Simulation summary

In experiments on Al2Ru (Fddd), the band gap is 0.3 eV (polycrystal, 95% dense, Arrhenius fit of resistivity above 500 K). PBEsol+DMFT gives Al2Ru (I4/mmm, #139) a calculated bandgap energy of 0.0 eV.

HSE12s gives AlBa2Ir (R3m, #160) a calculated bandgap energy of 0.0 eV.

r2SCAN+SOC predicts that the GePtSi2Zr2 (100) surface (Pmn21, #31) (d_slab = 8.1 Å) has a calculated bandgap energy of 0.0 eV.

hybrid DFT (HSE06) gives Bi2Li2O4Se2Zr (I4/mmm, #139) a calculated bandgap energy of 2.4 eV.

HSE12 gives Al3PtSi2Y3 (P-62m, #189) a calculated bandgap energy of 0.0 eV.

DFT (r2SCAN) predicts that the IrO4Ti (110) surface (I41md, #109) (d_slab = 6.9 Å) has a calculated bandgap energy of 0.0 eV.

vdW-DF2 predicts that ordered SiSe0.5S0.5 (C2, #5) (remark: doubtful: the gap is so narrow that the bands may be crossed or inverted) has a calculated bandgap energy of 0.1 eV.

DFT (r2SCAN) predicts that the (11-20) surface of RbMgSbBr6 (P312) (10.6 Å film) has a calculated bandgap energy of 2.9 eV.

hybrid DFT (HSE06) predicts that Co3Fe4Ni2Pt (P4mm, #99) has a calculated bandgap energy of 0.0 eV.

DFT (PBEsol) predicts that the LiRhS2 (10-10) surface (P-3m1, #164) (d_slab = 6.2 Å) has a calculated bandgap energy of 0.2 eV.

HSEsol+SOC gives the AuBa2La (110) surface (P4mm, #99) (d_slab = 11.1 Å) a calculated bandgap energy of 0.0 eV.

hybrid DFT (HSE06) predicts that the AlNNbTi (11-20) surface (P-6m2, #187) (d_slab = 4.5 Å) has a calculated bandgap energy of 0.0 eV.

HISS predicts that the (11-20) surface of Hf4BiAsP2 (P-6m2) (3.7 Å film) has a calculated bandgap energy of 0.0 eV.

DFT (r2SCAN) predicts that the (100) surface of PtB (I4/mmm) (7.6 Å film) has a calculated bandgap energy of 0.0 eV.

HSE03 predicts that Hf3Pt2PdZnIn2 (Amm2) has a calculated bandgap energy of 0.0 eV.

DFT (PBEsol) predicts that the ordered Ta0.8Nb0.2C (001) surface (I4/m, #87) (d_slab = 6.7 Å) has a calculated bandgap energy of 0.0 eV.

DFT (r2SCAN) predicts that CdSnTe2 (P4/mmm, #123) has a calculated bandgap energy of 0.0 eV.

hybrid DFT (HSE06) gives the MoNbW2 (110) surface (F-43m, #216) (d_slab = 6.7 Å) a calculated bandgap energy of 0.0 eV.

r2SCAN+rVV10 gives a sheet of C2MnO6 (R-3, #148) (1 monolayer) a calculated bandgap energy of 2.4 eV.

hybrid DFT (HSE06) gives a (11-20) film of AsPtSr (slab thickness of about 11 Å, indexed in the ordered cell, Sr atoms nearest the surface replaced with Ba) a calculated bandgap energy of 0.0 eV.

HISS gives the Ag2V3 (110) surface (I4/mmm, #139) (d_slab = 8.5 Å) a calculated bandgap energy of 0.0 eV.

r2SCAN+rVV10 predicts that CoTa (Cmcm, #63) has a calculated bandgap energy of 0.0 eV.

WC gives the (100) surface of TaV5C4 (C2/m) (18.4 Å film) a calculated bandgap energy of 0.0 eV.

r2SCAN+rVV10 predicts that CaZn5Zr4 (P4/mmm, #123) has a calculated bandgap energy of 0.0 eV.

DFT (PBEsol) predicts that the GeSe2Te3Y6 (010) surface (C2/m, #12) (d_slab = 6.2 Å) has a calculated bandgap energy of 0.0 eV.

optB86b-vdW predicts that the AgTa8 (110) surface (I4/mmm, #139) (d_slab = 13.6 Å) has a calculated bandgap energy of 0.0 eV.

DFT (r2SCAN) predicts that TaMoRu2Ni2Si6 (Cm) has a calculated bandgap energy of 0.0 eV.

DFT (r2SCAN) gives the In4LaPd2Y (010) surface (Amm2, #38) (d_slab = 4.6 Å) a calculated bandgap energy of 0.0 eV.

DFT (r2SCAN) predicts that the Al4HfNi2Y (010) surface (Amm2, #38) (d_slab = 8.1 Å) has a calculated bandgap energy of 0.0 eV.

As measured, MoSSe (P3m1) has an optical gap of 1.68 eV (film, 1 layer, photoluminescence). HSE06+D3 predicts that a sheet of MoSSe (Pnnm, #58) (2-layer slab) has a calculated bandgap energy of 1.9 eV.

GW (G0W0 from r2SCAN) predicts that ordered GeSe0.5Te0.5 (Pmc21, #26) has a calculated bandgap energy of 0.9 eV.

HSEsol predicts that the (100) surface of Fe2Pt3 (Fdd2) (6.9 Å film) has a calculated bandgap energy of 0.0 eV.